Within PET-OMAD-S (machine-learned potential), Ir<sub>2</sub>CuAl [P4/mmm] is found to have a ΔH<sub>f</sub> of -0.35 eV/atom.
WMoAgAl<sub>5</sub> [P4/mmm] was studied in PET-OMat-S (machine-learned potential), where its ΔH<sub>f</sub> equals -0.07 eV/atom.
Within PBE+SOC, rocksalt strontium sulfide (applied [001]–[110] shear of +1.5%) (remark: doubtful) is found to have an average electron effective mass of 0.41 mₑ.
TaSi<sub>3</sub>C<sub>4</sub> [P3m1] was studied in PBEsol, where its bulk modulus K equals 215 GPa.
cubic barium fluoride (-1.5% uniaxial deformation along [110]) was studied in LDA, where its average volume per atom equals 18.3 Å³ per atom. In experiments on unstrained BaF2 (Fm-3m), the volume is 19.86 Å³/atom (diffraction).
B6O [R-3m] (-2% biaxial strain in the (0001) plane) was studied in PET-OMAD-S (machine-learned potential), where its E(ε) − E(0) equals 12.42 meV atom⁻¹ and its mean biaxial stress (tension positive) equals -14.18 GPa.
hexagonal tantalum diboride was studied in WC, where its N(E) within ~0.2 eV of E<sub>F</sub> equals 0.337 states/eV per atom and its Fermi velocity averaged over the Fermi surface equals 8.763 10⁵ m/s.
ZnGeN2 [R-3m] was studied in PBEsol, where its lowest Γ-point phonon frequency excluding acoustic modes (imaginary reported as negative) equals 92.67 cm-1, its average lattice thermal conductivity at room temperature equals 6.056 W m⁻¹ K⁻¹, its lattice thermal conductivity κ<sub>⊥</sub> (normal to c) at room temperature equals 7.192 W m⁻¹ K⁻¹ and its isotropic average of the lattice thermal conductivity tensor at room temperature in the absence of isotopic disorder equals 6.147 W m⁻¹ K⁻¹.
Within vdW-DF-C09, Ti2Cd [I4/mmm] (-0.8% biaxial strain in the (001) plane) is found to have an average volume per atom of 17.5 Å³ per atom. Measurements on unstrained Ti2Cd (I4/mmm) find a volume of 18.36 Å³/atom (diffraction).
Within rev-vdW-DF2, 3R-tungsten disulfide is found to have a calculated E<sub>g</sub> of 0.98 eV. Experiment gives WS2 (R3m) an optical gap of 2.07 eV (3R).
Within WC, cesium peroxide [Immm] ((001) in-plane biaxial strain of +2.4%, no out-of-plane cell relaxation) is found to have a calculated minimum direct band gap of 1.725 eV.
Within PBE, cubic lithium sulfide is found to have a calculated E<sub>g</sub> of 3.38 eV.
Within GW (G₀W₀@PBEsol), tetragonal platinum(II) sulfide (-1.5% uniaxial deformation along [001]) is found to have a calculated minimum direct band gap of 1.353 eV. In experiments on unstrained PtS (tetragonal, B17, P42/mmc), the optical gap is 0.8 eV (polycrystal).
Within r2SCAN, cubic lutetium dihydride (external pressure of 8 GPa) is found to have a N(E) within ~0.2 eV of E<sub>F</sub> of 0.172 states/eV per atom, a Fermi velocity averaged over the Fermi surface of 7.874 10⁵ m/s, an orientationally averaged unscreened plasma frequency of 5.456 eV and a bulk resistivity × MFP, directional mean of 13.28 10⁻¹⁶ Ω m².
rock-salt CaO [Fm-3m] was studied in LDA, where its hole effective mass (harmonic mean over directions) equals 0.815 mₑ.
B<sub>2</sub>PN [P-4m2] was studied in LDA, where its excess enthalpy over a mechanical mixture of F-43m BP and F-43m BN equals 535.1 meV atom⁻¹.
delafossite CuAlO2 [R-3m] (at 12 GPa) was studied in vdW-DF, where its calculated minimum direct band gap equals 2.832 eV.
AlGa3N4 [P-43m] was studied in PBEsol, where its mass per unit volume equals 5.439 g/cm^3, its mean distance to the closest neighbouring atom equals 1.915 angstrom, its a-axis length equals 4.468 angstrom and its average of the 4 shortest interatomic distances from the Ga site equals 1.948 angstrom.
NbIr [P4/mmm] was studied in vdW-DF-cx, where its ΔH<sub>f</sub> equals -0.56 eV/atom.
Within PBEsol, B1 niobium carbide is found to have an average volume per atom of 11.0 Å³ per atom. When it is measured, the volume is 11.16 Å³/atom (diffraction).
A15 Mo3Al [Pm-3n] (at 6 GPa) was studied in PBEsol, where its λ<sub>e</sub>-ph equals 0.274 and its mean free path of electrons at room temperature equals 8.952 nm.
YGa<sub>2</sub> [P6/mmm] was studied in PET-OMAD-S (machine-learned potential) (remark: without LO-TO splitting), where its maximum zone-center phonon frequency (no LO-TO splitting) equals 275 cm-1.
hexagonal diamond silicon was studied in LDA, where its average volume per atom equals 19.7 Å³ per atom. Measurements on Si (Fd-3m) find a volume of 20.02 Å³/atom (298 K, diffraction).
Within PBEsol, Tc [Fm-3m] is found to have an elastic stiffness c44 of 199.5 GPa, a polycrystalline Poisson's ratio ν (Hill average) of 0.291, an aggregate compressional wave velocity V<sub>P</sub> of 6.848 km/s, an aggregate shear-wave velocity V<sub>S</sub> of 3.716 km/s and an elastic Debye temperature θ<sub>D</sub> of 511.9 K. Experiment gives Tc (P63/mmc) a Debye temperature of 422 K (298 K). Experiment gives Tc (hcp, P63/mmc) a Poisson's ratio of 0.31, a longitudinal speed of sound of 6220 m/s (polycrystal, 298 K) and a transverse speed of sound of 3270 m/s (polycrystal, 298 K).